Computed values

When MgMnSeTe (Pmm2, no. 25) is calculated with PET-OMat-S (machine-learned potential) (remark: not the ground state; without LO-TO splitting), the top optical phonon is 258 cm-1. We ran GGA-PBEsol on CdSb-type zinc monoantimonide (uniaxially strained by +1% along [100]) (remark: without LO-TO splitting) and found that its top optical phonon is 202 cm-1. Experiment gives unstrained ZnSb (orthorhombic, Pbca) a highest zone-centre phonon of 195 cm⁻¹ (single crystal, infrared reflectivity). We ran PET-OMat-S+D3(BJ) (machine-learned potential) on ordered Hf0.5Zr0.5SSe (Pm, no. 6) (remark: without LO-TO splitting) and found that its top optical phonon is 310 cm-1. When CuAl (Pm-3m, no. 221) is calculated with LDA (remark: without LO-TO splitting), the top optical phonon is 269 cm-1. When hexagonal perovskite cesium magnesium chloride (-3.6% biaxial (0001) strain at constant perpendicular cell length) is calculated with GGA-PBE (remark: without LO-TO splitting), the top optical phonon is 369 cm-1. We ran PET-MAD-S 1.6 (machine-learned potential) on Y5InN6 (P2/m, no. 10) (remark: without LO-TO splitting) and found that its top optical phonon is 575 cm-1. We ran GGA-PBEsol on ordered ZnS0.6Se0.4 (R3m, no. 160) (at a pressure of 3 GPa) (remark: without LO-TO splitting) and found that its top optical phonon is 349 cm-1. When gallium phosphide is calculated with PET-OMat-S (machine-learned potential) (remark: without LO-TO splitting), the top optical phonon is 346 cm-1. Experiment gives it a highest zone-centre phonon of 365 cm⁻¹ (zincblende, quoted experimental phonon frequency). When hcp cadmium is calculated with r²SCAN (remark: without LO-TO splitting), the top optical phonon is 95 cm-1. We ran GGA-PBE on titanium monosilicide (Cmmm, no. 65) (uniaxial [001] strain of -2.4%, laterally clamped) (remark: without LO-TO splitting) and found that its top optical phonon is 378 cm-1. We ran GGA-PBEsol on HfSiO4 (F-43m) (remark: without LO-TO splitting) and found that its top optical phonon is 1071 cm-1. In experiments on HfSiO4 (I41/amd), the highest zone-centre phonon is 1022 cm⁻¹ (powder, Raman spectroscopy). When Cd2PI (R3m, no. 160) (biaxial ε_∥ = -1.5%, (0001) plane) is calculated with PBE+D3(BJ) (remark: without LO-TO splitting), the top optical phonon is 319 cm-1. We ran GGA-PBEsol on ordered Hf0.75Ti0.25O2 (Amm2, no. 38) (keeping the Hf3ZrO8 lattice) (remark: without LO-TO splitting) and found that its top optical phonon is 705 cm-1. We ran r²SCAN on RuGe (Pm-3m, no. 221) (remark: without LO-TO splitting) and found that its top optical phonon is 163 cm-1. We ran MACE-MPA-0 (machine-learned potential) on Sr3Sb4 (Fdd2, no. 43) (remark: without LO-TO splitting) and found that its top optical phonon is 142 cm-1. We ran GFN1-xTB (tight binding) on GeSi4C (P3m1) (remark: without LO-TO splitting) and found that its top optical phonon is 659 cm-1. When ordered MgSe0.5Te0.5 (R3m, no. 160) is calculated with GGA-PBEsol (remark: without LO-TO splitting), the top optical phonon is 297 cm-1. When LiPtGa2 (Fm-3m, no. 225) is calculated with GGA-PBE (remark: without LO-TO splitting), the top optical phonon is 335 cm-1. We ran GGA-PBEsol on WSnS4 (Imma) (remark: without LO-TO splitting) and found that its top optical phonon is 361 cm-1. When MoSSe (P63mc) is calculated with MACE-MPA-0+D3(BJ) (machine-learned potential) (remark: without LO-TO splitting), the top optical phonon is 433 cm-1. Measurements on MoSSe (P3m1) find a highest zone-centre phonon of 442 cm⁻¹ (film, 1 layer, 10 K, Raman). When ordered NaO3I0.5Br0.5 (Cm, no. 8) is calculated with GGA-PBEsol (remark: without LO-TO splitting), the top optical phonon is 871 cm-1. When CdZnTe2 (P3m1) (+1.5% biaxial strain in the (0001) plane) is calculated with PBEsol+D3 (remark: without LO-TO splitting), the top optical phonon is 189 cm-1. We ran MACE-MPA-0 (machine-learned potential) on La2RuAlO6 (I4/m, no. 87) (remark: without LO-TO splitting) and found that its top optical phonon is 631 cm-1. When B2 TiRu (biaxial ε_∥ = -0.8%, (110) plane) is calculated with GGA-PBEsol (remark: without LO-TO splitting), the top optical phonon is 238 cm-1.